Task: estimate the PBE result for TaVS5 (I4mm).
Answer: crystal density 2.917 g/cm³, mean distance to the closest neighbouring atom 2.236 angstrom, a 6.318 angstrom, c-axis lattice parameter 11.19 angstrom and average distance from the S site to its 2 nearest neighbors 2.290 angstrom

Q: What does PBEsol give for orthorhombic Al₄Ti₂W₃ (C222, no. 21)?
A: The crystal density is 8.990 g/cm³, the mean distance to the closest neighbouring atom is 2.659 angstrom, the a is 4.880 angstrom, the lattice constant b is 8.350 angstrom, the c-axis lattice parameter is 6.846 angstrom and the average distance from the Ti site to its 10 nearest neighbors is 2.756 angstrom.

Task: estimate the PBE result for orthorhombic CoPtGeSi (Pmc2₁, no. 26).
Answer: crystal density 10.31 g/cm³, mean distance to the closest neighbouring atom 2.329 angstrom, a 3.469 angstrom, lattice constant b 6.131 angstrom, c-axis lattice parameter 5.372 angstrom and average distance from the Co site to its 10 nearest neighbors 2.554 angstrom

Measurements on Zr2Ag (I4/mmm) find a = 3.253 Å (C11b).
Q: What does LDA give for tetragonal Zr₂Ag (I4/mmm, no. 139)?
A: The crystal density is 8.026 g/cm³, the mean distance to the closest neighbouring atom is 2.959 angstrom, the a is 3.180 angstrom, the c-axis lattice parameter is 11.88 angstrom and the average distance from the Ag site to its 12 nearest neighbors is 3.033 angstrom.

Q: What does r2SCAN give for rhombohedral Ga₂In₂Sb₃As (R3m, no. 160)?
A: The crystal density is 5.536 g/cm³, the mean distance to the closest neighbouring atom is 2.643 angstrom, the a is 4.407 angstrom, the c-axis lattice parameter is 43.29 angstrom and the average distance from the Sb site to its 4 nearest neighbors is 2.728 angstrom.

Q: What does PBE give for orthorhombic TaPb₂FeO₆ (Pmm2, no. 25)?
A: The crystal density is 9.302 g/cm³, the mean distance to the closest neighbouring atom is 2.061 angstrom, the a is 3.980 angstrom, the lattice constant b is 8.270 angstrom, the c-axis lattice parameter is 4.052 angstrom and the average distance from the Fe site to its 6 nearest neighbors is 2.059 angstrom.

Q: What does PBEsol give for cubic Ni₂CuO₄ (Fd3̄m, no. 227) (+1.6% equibiaxial strain in (001))?
A: The crystal density is 6.122 g/cm³, the mean distance to the closest neighbouring atom is 1.908 angstrom, the minimum distance from O to its nearest neighbors is 1.902 angstrom and the longest O–X distance (X = first-shell neighbor) is 1.944 angstrom.

Task: estimate the PBEsol result for hexagonal RhFeGe (P6̄2m, no. 189).
Answer: crystal density 9.344 g/cm³, mean distance to the closest neighbouring atom 2.459 angstrom, a 6.437 angstrom, c-axis lattice parameter 3.437 angstrom and average distance from the Fe site to its 11 nearest neighbors 2.720 angstrom

Task: estimate the PBE result for orthorhombic SnPbSe₂ (Pmm2, no. 25).
Answer: crystal density 6.863 g/cm³, mean distance to the closest neighbouring atom 2.971 angstrom, a 4.336 angstrom, lattice constant b 6.141 angstrom, c-axis lattice parameter 4.396 angstrom and average distance from the Se site to its 6 nearest neighbors 3.085 angstrom

Measurements on unstrained MgO (periclase, Fm-3m) find a density of 3.58 g/cm³ (298 K).
Task: estimate the PBE result for MgO (uniaxial strain ∥ [110]: +1.5%).
Answer: crystal density 3.461 g/cm³, mean distance to the closest neighbouring atom 2.113 angstrom, minimum distance from O to its nearest neighbors 2.113 angstrom, longest O–X distance (X = first-shell neighbor) 2.139 angstrom and average lateral strain -0.257 %

Q: What does PBEsol give for rhombohedral NbSi₆C₇ (R3m, no. 160)?
A: The crystal density is 3.777 g/cm³, the mean distance to the closest neighbouring atom is 1.904 angstrom, the a is 3.107 angstrom, the c-axis lattice parameter is 54.50 angstrom and the average distance from the Nb site to its 4 nearest neighbors is 2.064 angstrom.

Task: estimate the PBE result for AgCuAs2Te2 (Pmn21).
Answer: crystal density 5.779 g/cm³, mean distance to the closest neighbouring atom 2.528 angstrom, a 4.294 angstrom, lattice constant b 12.85 angstrom, c-axis lattice parameter 6.004 angstrom and average distance from the Te site to its 4 nearest neighbors 2.670 angstrom

Q: What does PBE give for hexagonal CrSc₂SiN₄ (P6̄m2, no. 187)?
A: The crystal density is 4.102 g/cm³, the mean distance to the closest neighbouring atom is 1.997 angstrom, the a is 3.646 angstrom, the c-axis lattice parameter is 7.950 angstrom and the average distance from the Cr site to its 3 nearest neighbors is 2.105 angstrom.

Q: What does PBEsol give for rhombohedral BiLiO₃ (R3c, no. 161) (under 12 GPa)?
A: The crystal density is 8.347 g/cm³, the mean distance to the closest neighbouring atom is 1.945 angstrom and the average distance from the Bi site to its 6 nearest neighbors is 2.093 angstrom.

Task: estimate the r2SCAN result for rhombohedral Ga₃In₂Sb₅ (R3m, no. 160).
Answer: crystal density 5.537 g/cm³, mean distance to the closest neighbouring atom 2.702 angstrom, a 4.458 angstrom, c-axis lattice parameter 54.76 angstrom and average distance from the Sb site to its 4 nearest neighbors 2.734 angstrom

Experimentally, MnScO3 (hexagonal, LuMnO3 type, P63cm) has a density of 4.48 g/cm³ (X-ray).
Q: What does PBE give for rhombohedral MnScO₃ (R3̄c, no. 167)?
A: The crystal density is 4.587 g/cm³, the mean distance to the closest neighbouring atom is 1.998 angstrom, the a is 5.338 angstrom, the c-axis lattice parameter is 13.02 angstrom and the average distance from the Sc site to its 3 nearest neighbors is 2.024 angstrom.

In the lab, unstrained NbCoSn (half-Heusler, F-43m) shows a density of 8.51 g/cm³ (polycrystal, 99.86% dense, spark plasma sintered, Archimedes).
Task: estimate the PBEsol result for NbCoSn (F-43m) (-1.5% biaxial strain in the (001) plane).
Answer: crystal density 8.970 g/cm³, mean distance to the closest neighbouring atom 2.534 angstrom, minimum distance from Co to its nearest neighbors 2.534 angstrom, longest Co–X distance (X = first-shell neighbor) 2.534 angstrom and out-of-plane strain normal to (001) 0.996 %

Experimentally, unstrained ThO2 (face-centred cubic, Fm-3m) has a density of 10 g/cm³.
Q: What does r2SCAN give for fluorite ThO₂ (+1% equibiaxial strain in (001))?
A: The crystal density is 9.839 g/cm³, the mean distance to the closest neighbouring atom is 2.437 angstrom, the minimum distance from Th to its nearest neighbors is 2.437 angstrom, the longest Th–X distance (X = first-shell neighbor) is 2.437 angstrom and the out-of-plane strain normal to (001) is -0.598 %.

Q: What does PBE give for tetragonal Os₂TaMgC₄ (P4mm, no. 99)?
A: The crystal density is 10.94 g/cm³, the mean distance to the closest neighbouring atom is 1.765 angstrom, the a is 3.619 angstrom, the c-axis lattice parameter is 7.344 angstrom and the mean first-shell distance ⟨R⟩ for the Ta site is 1.910 angstrom.

In the lab, SnO2 (P42/mnm) shows a density of 6950 kg/m³ (tetragonal, 293 K).
Task: estimate the PBE result for rutile SnO₂ (remark: doubtful).
Answer: crystal density 6.598 g/cm³

Q: What does PBEsol give for orthorhombic ScLuCsCAs (Pmm2, no. 25)?
A: The crystal density is 4.855 g/cm³ and the mean distance to the closest neighbouring atom is 2.599 angstrom.

Q: What does PBEsol give for orthorhombic Ge₅C₇ (Pmm2, no. 25)?
A: The crystal density is 5.650 g/cm³, the mean distance to the closest neighbouring atom is 1.846 angstrom, the a is 2.968 angstrom, the lattice constant b is 3.149 angstrom, the c-axis lattice parameter is 14.06 angstrom and the average distance from the C site to its 4 nearest neighbors is 1.854 angstrom.

Q: What does r2SCAN give for tetragonal In₂O₂Te (I4/mmm, no. 139)?
A: The crystal density is 7.284 g/cm³, the mean distance to the closest neighbouring atom is 2.422 angstrom, the a is 3.863 angstrom, the c-axis lattice parameter is 11.89 angstrom and the average distance from the In site to its 4 nearest neighbors is 2.189 angstrom.

In the lab, Bi2Se3 (R-3m) shows a density of 7.7 g/cm³ (293 K) and a = 4.14, c = 28.7 Å (tetradymite, 298 K).
Q: What does PBE+D3(BJ) give for rhombohedral Bi₂Se₃?
A: The crystal density is 7.742 g/cm³, the mean distance to the closest neighbouring atom is 2.903 angstrom, the a is 4.141 angstrom, the c-axis lattice parameter is 28.38 angstrom and the mean first-shell distance ⟨R⟩ for the Se site is 2.964 angstrom.

Q: What does PBE give for orthorhombic Hg₃SSeTe (Imm2, no. 44)?
A: The crystal density is 7.399 g/cm³, the mean distance to the closest neighbouring atom is 2.700 angstrom, the a is 4.475 angstrom, the lattice constant b is 4.476 angstrom, the c-axis lattice parameter is 18.83 angstrom and the average distance from the Hg site to its 4 nearest neighbors is 2.736 angstrom.

When YSe (Fm-3m) is measured, a = 5.701 Å (powder X-ray diffraction).
Q: What does r2SCAN give for rock-salt YSe (Fm-3m)?
A: The crystal density is 5.838 g/cm³, the mean distance to the closest neighbouring atom is 2.879 angstrom, the a is 5.759 angstrom and the average distance from the Se site to its 6 nearest neighbors is 2.879 angstrom.

Task: estimate the PBE result for rhombohedral Ga₂NP (R3m, no. 160).
Answer: crystal density 4.737 g/cm³, mean distance to the closest neighbouring atom 2.089 angstrom, a 3.561 angstrom, c-axis lattice parameter 17.66 angstrom and mean first-shell distance ⟨R⟩ for the Ga site 2.149 angstrom

Q: What does PBE give for monoclinic GaAlY₆N₈ (C2/m, no. 12)?
A: The crystal density is 5.777 g/cm³, the mean distance to the closest neighbouring atom is 2.338 angstrom, the a is 21.66 angstrom, the lattice constant b is 3.381 angstrom, the c-axis lattice parameter is 5.850 angstrom and the cell angle beta (conventional cell) is 95.09 °.

Q: What does PBEsol give for rhombohedral FeRu₂LaO₆ (R3, no. 146)?
A: The crystal density is 7.245 g/cm³, the mean distance to the closest neighbouring atom is 2.034 angstrom, the a is 5.363 angstrom, the c-axis lattice parameter is 13.61 angstrom and the average distance from the Ru site to its 6 nearest neighbors is 2.019 angstrom.

Task: estimate the PBEsol result for hexagonal SiN₂O₇ (P6₃/m, no. 176).
Answer: crystal density 2.868 g/cm³, mean distance to the closest neighbouring atom 1.404 angstrom, a 4.314 angstrom, c-axis lattice parameter 12.08 angstrom and average distance from the N site to its 4 nearest neighbors 1.411 angstrom

When HgTe (F-43m) is measured, the density is 8.17 g/cm³.
Q: What does PBEsol give for B1 HgTe (initial structure: rock salt)?
A: The crystal density is 10.05 g/cm³, the mean distance to the closest neighbouring atom is 3.004 angstrom, the a is 6.009 angstrom and the shortest distance between mercury and a neighbouring atom is 3.004 angstrom.

Task: estimate the PBEsol result for orthorhombic MoZr₂MnB₈ (Pmmm, no. 47).
Answer: crystal density 6.372 g/cm³, mean distance to the closest neighbouring atom 1.997 angstrom, a 3.093 angstrom, lattice constant b 5.412 angstrom, c-axis lattice parameter 6.536 angstrom and average distance from the Mn site to its 12 nearest neighbors 2.342 angstrom